BaO (space group P4/nmm, #129) was studied in LDA (VWN), where its conduction-band effective mass equals 0.75 mₑ. In the lab, BaO (phase not stated) shows an electron mass of 0.59 m_e (600 K, Hall mobility). Within GGA-PBE, AuTe2I (space group Pmma, #51) (remark: doubtful) is found to have a DOS near EF (about ±0.2 eV) of 0.150 states/eV per atom. NbIrCoNi (space group Pmmm, #47) was studied in PET-OMat-S (machine-learned potential), where its formation enthalpy equals -0.34 eV per atom. Within GGA-PBEsol, ordered W0.5Mo0.5 (space group Cmmm, #65) (+4.5% [100]/[001] shear strain) is found to have a DOS near EF (about ±0.2 eV) of 0.543 states/eV per atom, a strain energy of 12.81 meV atom⁻¹ and a shear stress of 5.864 GPa. L12 MgAg3 (space group Pm-3m) (+0.5% biaxial strain in the (001) plane) was studied in EAM (force field), where its volume per atom equals 18.2 Å^3/atom. Experiment gives unstrained MgAg3 (Pm-3m) a volume of 17.34 Å³/atom (diffraction). Within GGA-PBE, Sc2GaAlN4 (space group R3m, #160) (P = 9 GPa) is found to have a harmonic mean of the directional hole effective masses of 0.671 mₑ. Al5C3N (space group P6_3/mmc, #194) (uniaxial strain ε = +1% along [0001]) was studied in GGA-PBEsol, where its lowest zone-center optical phonon frequency (negative if imaginary) equals 85.94 cm-1, its ⟨ε∞⟩ equals 7.286, its direction-averaged n(0) equals 2.699 and its birefringence n∥ − n⊥ relative to the optic axis equals 0.176. Within PBE+D3(BJ), ordered AlTe0.5Se0.5 (space group R3m, #160) is found to have a bulk modulus B of 28 GPa. Within PBE0@PBE, ordered Cd0.25Mg0.75S (space group P3m1, #156) is found to have a calculated lowest direct band-gap energy E_dir of 4.003 eV. Zr2VN3 (space group P-3m1, #164) was studied in PET-OMat-S (machine-learned potential), where its bulk modulus B equals 236 GPa. Within PBE+D3(BJ), BiSbSeTe2 (space group Cm) (+3% biaxial strain in the (001) plane) is found to have a unit-cell parameter a of 20.73 Å, a lattice parameter b of 4.366 Å, a c lattice constant of 7.186 Å, a ρ of 6.854 g/cm3, an avg. NN distance rNN of 2.984 Å and a distance from selenium to the closest atom in its first coordination shell of 2.866 Å. ordered Ge0.2Si0.8 (space group R3m, #160) (uniaxial strain ε = +1% along [0001]) was studied in GFN1-xTB (tight binding), where its calculated band-gap energy equals 0.40 eV. In experiments on Ge0.2Si0.8 (alloy, amorphous), the optical gap is 1.62 eV (film, hydrogenated (a-Si1-xGex:H), glow discharge). ordered W0.5Mo0.5O3 (space group P4cc, #103) (biaxially strained by -1% in the (110) plane) was studied in GGA-PBEsol, where its strain energy equals 1.970 meV atom⁻¹ and its average in-plane stress (σxx + σyy)/2 (tensile > 0) equals -2.447 GPa. AuGaTe2 (space group P3m1, #156) (under biaxial strain of +2% in the (0001) plane, other dimensions fixed) was studied in optB88-vdW (remark: doubtful), where its mean Fermi speed equals 3.536 10⁵ m/s. Within r2SCAN meta-GGA, tetragonal Mo2B (space group I4/mcm, #140) (biaxially strained by +1% in the (001) plane) is found to have a DOS near EF (about ±0.2 eV) of 0.681 states/eV per atom, a strain energy of 3.857 meV atom⁻¹ and an average in-plane stress (σxx + σyy)/2 (tensile > 0) of 5.071 GPa. TaNbMo2Al12 (space group Pmmm, #47) (biaxially strained by -1.5% in the (001) plane) was studied in GGA-PBEsol, where its DOS near EF (about ±0.4 eV) equals 0.406 states/eV per atom, its strain energy equals 7.345 meV atom⁻¹ and its average in-plane stress (σxx + σyy)/2 (tensile > 0) equals -5.258 GPa. ordered Ta0.5Nb0.5P (space group Imm2, #44) (uniaxial strain ε = +4.5% along [010]) was studied in r2SCAN meta-GGA, where its volume per atom equals 16.1 Å^3/atom. CdTe2 (space group Pa-3, #205) was studied in DFT-LDA, where its volume per atom equals 29.2 Å^3/atom. Rb2SnO2 (space group P212121) was studied in GGA-PBE, where its maximum first-shell Sn–neighbour separation r_max equals 2.118 Å. NaZnAs (space group P4/nmm, #129) (biaxially strained by +0.75% in the (001) plane) was studied in HSE06@PBE, where its calculated band-gap energy equals 1.26 eV. Within GGA-PBE, HfPtSi (space group F-43m) (+3% uniaxial strain along [001], other dimensions held) is found to have a calculated lowest direct band-gap energy E_dir of 1.875 eV. ScPbPBr2 (space group P-6m2, #187) was studied in rVV10, where its volume per atom equals 36.0 Å^3/atom. K2Si4O9 (space group P-1, #2) was studied in GGA-PBE, where its calculated lowest direct band-gap energy E_dir equals 4.773 eV. Within GGA-PBE, NaAu3S2 (space group C2/m, #12) is found to have a mean distance between the sodium site and the 9 closest atoms of 3.195 Å.